| crystal | symmetry | system | functional | result | expt. |
|---|---|---|---|---|---|
| chalcopyrite CuInTe2 | - | applied [110]–[001] shear of +1.8% | HSE06 | calculated smallest direct gap 0.997 eV; strain-induced change in total energy 0.909 meV per atom; shear stress component 0.529 GPa | unstrained CuInTe2 (I-42d): band gap = 0.95 eV |
| ordered BaS0.2Se0.8 | No. 71 | [010] axis strained uniaxially by +2.4% | optPBE-vdW | strain-induced change in total energy 4.768 meV per atom; axial stress under uniaxial loading (tensile positive) 1.721 GPa | - |
| Re2N | P63/mmc | - | r2SCAN | calculated Eg 0.00 eV | - |
| Li2CdI4 | No. 12 | - | PBEsol | calculated Eg 2.15 eV | - |